Calculated properties

With BLYP, we obtain for orthorhombic Ir2SrSi2 in #69 a density of states within about 0.4 eV of the Fermi level of 0.279 states/eV per atom.
Calculations on MgPt4PdSb in P4/mmm with revTPSS yield a density of states within about 0.4 eV of the Fermi level of 0.420 states/eV per atom.
Calculations on Zr on the Ti site (site 2 of 3) in rhombohedral VTi7C4 in #160 (7.14% Zr-doped) with r2SCAN+SOC yield a density of states within about 0.4 eV of the Fermi level of 0.593 states/eV per atom.
Calculations on Pb on the Pt site in 1T-PtTe2 (1-in-9 replacement) with OFR2 yield a density of states within about 0.4 eV of the Fermi level of 0.409 states/eV per atom.
With HSE06, we obtain for Ag substituting for W in WP2 in Cmc21 (12.5% Ag) a density of states within about 0.4 eV of the Fermi level of 0.167 states/eV per atom.
With PBEsol, we obtain for Y2ScTe2 in P4/mbm a density of states within about 0.4 eV of the Fermi level of 0.942 states/eV per atom.
Calculations on cubic WCoBa2O6 in #225 with LDA yield a density of states within about 0.4 eV of the Fermi level of 0.336 states/eV per atom, a spin polarisation near the Fermi level of -92.12 % and a largest spin moment on one atom of 2.569 μB. In the lab, it shows an ordered moment of 2 μB (for Co, at 2 K, by neutron diffraction, on a powder).
With HSE06, we obtain for a neutral Rh vacancy (next to 8 Rh and 4 Sn) in tetragonal SnRh6W in #123 (supercell of 32 atoms) a density of states within about 0.4 eV of the Fermi level of 0.389 states/eV per atom.
With r2SCAN+D4, we obtain for LuB2C in Pbam a density of states within about 0.4 eV of the Fermi level of 0.167 states/eV per atom.
Calculations on a neutral Si vacancy in tetragonal Ni9SiSb2 in #123 (supercell of 48 atoms) with PBEsol yield a density of states within about 0.4 eV of the Fermi level of 0.731 states/eV per atom.
With HSE06, we obtain for orthorhombic Ir5Sc6 in #71 a density of states within about 0.4 eV of the Fermi level of 0.350 states/eV per atom.
With AM05, we obtain for monoclinic CuPdLaCa in #6 a density of states within about 0.4 eV of the Fermi level of 0.689 states/eV per atom.
Calculations on Mg on the Sn site in cubic SnNb3 (1-in-8 replacement) with PBEsol yield a density of states within about 0.4 eV of the Fermi level of 1.183 states/eV per atom.
With HISS, we obtain for an isolated sheet of Si2Te3 a density of states within about 0.4 eV of the Fermi level of 0.303 states/eV per atom.
With HSE03, we obtain for Co on the Si site in tetragonal Ir3Si in #140 (1-in-8 replacement) a density of states within about 0.4 eV of the Fermi level of 0.453 states/eV per atom, a spin polarisation near the Fermi level of 5.41 %, a net spin moment of the cell of 3.745 μB and a largest spin moment on one atom of 2.604 μB.
Calculations on a neutral Nb vacancy in cubic CrNb in #221 (supercell of 32 atoms) with HSE06 yield a density of states within about 0.4 eV of the Fermi level of 0.784 states/eV per atom.